First-principles data

Calculations on InGaAlP3 [P3m1] (-1% biaxial strain in the (10-10) plane) with GGA-PBE yield a volume of 22.4 Å³/atom.
Calculations on Pb2ZrHfO6 [R3m] with GW (G0W0 from PBE) yield a theoretical smallest direct gap of 3.637 eV.
Calculations on Cu3Sn [P63/mmc] with r2SCAN meta-GGA (remark: doubtful: the k-mesh, or the interpolation on it, may be too coarse; without LO-TO splitting) yield a top optical phonon of 224 cm-1.
With MACE-MPA-0 (machine-learned potential), we obtain for PtNi3Al4 [R3] a bulk modulus of 165 GPa.
Calculations on Hg3SSe2 [Imm2] with PET-MAD-S 1.6 (machine-learned potential) yield a volume of 28.5 Å³/atom.
With GGA-PBEsol, we obtain for SrScIr4 [F-43m] a volume of 17.5 Å³/atom.
Calculations on a nanosheet of HfSnSe4 (-1% uniaxial strain along a shortest lattice vector) with GGA-PBE yield a density of states within about 0.2 eV of the Fermi level of 0.191 states/eV per atom and a uniaxial stress, positive in tension of -0.631 N/m.
With r2SCAN meta-GGA, we obtain for skutterudite LaOs4Sb12 (at 8 GPa) a lattice constant a of 9.173 Å, a density of 10.16 g/cm³, a mean distance to the nearest neighbour of 2.641 Å, a shortest distance from Os to its first shell of neighbours of 2.591 Å, a longest distance from Os to its first shell of neighbours of 2.591 Å and a change in volume of -6.084 %. Experimentally, LaOs4Sb12 (filled skutterudite, Im-3) at ambient pressure has a = 9.309 Å (powder X-ray diffraction).